SevenNet-l3i5+D3(BJ) (machine-learned potential) gives triclinic SnAg2BaSe2STe in P1, no. 1 a ΔH_mix relative to BaAg2SnSe3Te (P1) and BaAg2SnS3Te (P1) of 1.748 meV per atom.
PBEsol predicts that the orthorhombic lanthanum scandium aluminum oxide LaScAl2O6 (100) surface in Imm2, no. 44 (5.3 Å film) (remark: doubtful: the cells may differ in a second way, such as a distortion that only some of them made, so their differences needn't come from the stated change) has a surface energy γ of 1.22 J/m².
HSE06 gives monoclinic intermetallic Au3Ag4 in C2/m, no. 12 (remark: doubtful: it includes the strain energy of another functional's geometry) a ΔE_f of 0.00 eV per atom.
PBEsol predicts that the monoclinic intermetallic Pd5Sn (010) surface in C2/m, no. 12 (8.0 Å film) has a vacuum work function of 4.93 eV.
PBEsol predicts that neutral vanadium on the Ti site (site 2 of 3) in orthorhombic VTi3Si2Ge2 in Pmmm, no. 47 (32-atom cell) has a density of states N(E) averaged over approximately E_F ± 0.4 eV of 0.681 states/eV per atom.
BEEF-vdW predicts that a neutral vacant Ta site (Va_Ta) (site 2 of 2) in tetragonal intermetallic Ta5NbRh2 in P-4m2, no. 115 (32-atom cell) has a density of states N(E) averaged over approximately E_F ± 0.4 eV of 0.788 states/eV per atom.
HSE12 gives a neutral vacant La site (Va_La) (5-fold site) in tetragonal lanthanum antimonide La2Sb in P4/nmm, no. 129 (24-atom cell) a density of states N(E) averaged over approximately E_F ± 0.4 eV of 0.705 states/eV per atom.
Experimentally, NaS (R-3m) has a volume of 26.23 Å³/atom (diffraction). r2SCAN gives β-sodium disulfide an average volume per atom of 22.0 Å³/atom.
HSE06 predicts that a Ni-for-Si substitution (Ni_Si) in full-Heusler FeCo2Si (1 in 8) has a density of states N(E) averaged over approximately E_F ± 0.4 eV of 0.119 states/eV per atom, a near-E_F spin polarization of 86.27 %, a net magnetic moment of the simulation cell (spin only) of 50 Bohr magnetons and a largest single-site spin moment (m_max) of 3.320 Bohr magnetons.
r2SCAN predicts that a neutral vacant Pt site (Va_Pt) in cubic intermetallic PtCuAl2 in Fm-3m, no. 225 (32-atom cell) has an average outward relaxation of the first-neighbor shell around the defect of -0.075 Å and a maximum change in position of a host atom of 0.075 Å.
mBEEF predicts that the (001) surface of KLiCu2Cl4 in I222 (16.0 Å film) (remark: doubtful: it includes the strain energy of another functional's geometry) has a surface energy γ of 0.13 J/m².
HSE06+D3 gives a two-dimensional structure of monoclinic ZrTeSe4 in C2/m, no. 12 (1 layer) a cleavage energy of 0.23 J/m².
r2SCAN gives the orthorhombic lead tin telluride PbSn2Te3 (010) surface in Immm, no. 71 (6.3 Å film) an ionisation energy of 4.22 eV.
LDA gives a Si-for-Te substitution (Si_Te) (6-fold site) in rhombohedral bismuth(III) telluride (1 in 21) a substitution energy of 2.52 eV.
HSE06 gives the hexagonal europium palladium phosphide EuPdP (11-20) surface in P63/mmc, no. 194 (8.2 Å film) (remark: doubtful: the cells may be in different spin or electronic states, so their differences needn't come from the stated change) a net magnetic moment μ of 2.19 μB per atom.
WC predicts that cubic intermetallic MgTaRu2 in Fm-3m, no. 225 has a density of states N(E) averaged over approximately E_F ± 0.2 eV of 0.757 states/eV per atom and an average electron speed at the Fermi level of 4.071 10⁵ m/s.